Computed values

When orthorhombic Sn2Pb3Si3 (tin lead silicide) (Amm2, #38) (+0.75% biaxial strain in the (001) plane) is calculated with DFT-HSE06, the calculated band gap is 0.0 eV. We ran MN12-SX on monoclinic Pb2Zr3O8 (lead zirconium oxide) (C2/m, #12) (+1.5% biaxial strain in the (010) plane) and found that its calculated band gap is 4.4 eV. When monoclinic intermetallic PdAu2 (C2/m, #12) (-3.6% uniaxial strain along [010]) is calculated with TPSS, the calculated band gap is 0.0 eV. We ran vdW-DF-cx on VRuCoSi3 (Pmm2) and found that its calculated band gap is 0.0 eV. When orthorhombic CdCa2PSb (Cmc21, #36) is calculated with DFT-HSE06, the calculated band gap is 1.4 eV. We ran DFT-HSE06 on rhombohedral MoAgCl6 (molybdenum silver chloride) (R-3, #148) (+1% uniaxial strain along [1-100]) (remark: doubtful) and found that its calculated band gap is 0.8 eV. We ran DFT-HSE06 on monoclinic HfAu2S2Se (C2/m, #12) and found that its calculated band gap is 1.0 eV. When monoclinic intermetallic CoPt5 (C2/m, #12) (at 16 GPa) is calculated with PBEsol+DMFT, the calculated band gap is 0.0 eV. Measurements on HgS (F-43m) find an optical gap of 0.54 eV (film, absorption edge from transmission and reflection). We ran DFT-HSE06 on β-mercury sulfide (+0.75% biaxial strain in the (001) plane) and found that its calculated band gap is 0.4 eV. We ran DD-PBE0 on NaCdBr3 (R-3) and found that its calculated band gap is 5.1 eV. When tetragonal intermetallic Sc3Zn2In (P4/mmm, #123) is calculated with DFT-HSE06, the calculated band gap is 0.0 eV. We ran MGGAC on tetragonal Y2Co5P2 (yttrium cobalt phosphide) (P4/mmm, #123) (+1.5% biaxial strain in the (001) plane) and found that its calculated band gap is 0.0 eV. When tetragonal Mo4NbN4 (molybdenum niobium nitride) (I4/m, #87) is calculated with DFT-HSE06, the calculated band gap is 0.0 eV. When monoclinic K2NiPbO4 (potassium nickel lead oxide) (P2/m, #10) (spins ferromagnetic) is calculated with GAM, the calculated band gap is 0.6 eV. When La4Rh4InPb (C2/m) is calculated with WC, the calculated band gap is 0.0 eV. When tetragonal Na2ZnSnSe4 (sodium zinc tin selenide) (I-42m, #121) (at 4 GPa) is calculated with revTPSS, the calculated band gap is 1.4 eV.